Calculated properties

With rVV10, we obtain for CO2 (Pbcn) (at 3 GPa) a calculated band gap of 6.41 eV.
With DD-RSH-CAM, we obtain for O₂BrF (#9) (pressure: 1 GPa) a calculated band gap of 6.64 eV.
With r²SCAN, we obtain for Ag₅SbS₄ (#12) (-2% uniaxial strain parallel to [100]) a calculated band gap of 0.00 eV. Measurements on unstrained Ag5SbS4 (stephanite, Cmc21) find a band gap of 1.62 eV (powder, diffuse reflectance spectroscopy).
Calculations on MgLaIrGe₂ (#22) (F222 configuration) with HSE yield a calculated band gap of 0.00 eV.
Calculations on PdO2F2 (P-1) with HSE yield a calculated band gap of 2.06 eV.
Calculations on Fe₄As₃PSe₄ (#1) (P1-ordered, unlike-pair fraction 50%) with HSE yield a calculated band gap of 1.22 eV.
Calculations on Cd₃CaO₄ (#65) (in the Sr₃CaO₄ lattice) with DFT-LDA yield a calculated band gap of 0.00 eV.
Calculations on In₂SnSTe₂ (#156) (in the In₂GeSTe₂ lattice) with GGA-PBEsol yield a calculated band gap of 0.00 eV.